DFT results

Hf4TaNb3O18 (space group P1), no spin | r²SCAN+rVV10 | volume: 10.2 Å³ per atom
RbGeI3 (rubidium germanium iodide) (space group Pna2_1) | r²SCAN+rVV10 | volume: 40.6 Å³ per atom; vs experimental value: RbGeI3 (Pm-3m): volume = 43.07 Å³/atom (diffraction)
La6Sb4Te7 (space group Pmm2) | r²SCAN | volume: 33.5 Å³ per atom
KCuMnF6 (space group C2/c) | r²SCAN+U | volume: 15.2 Å³ per atom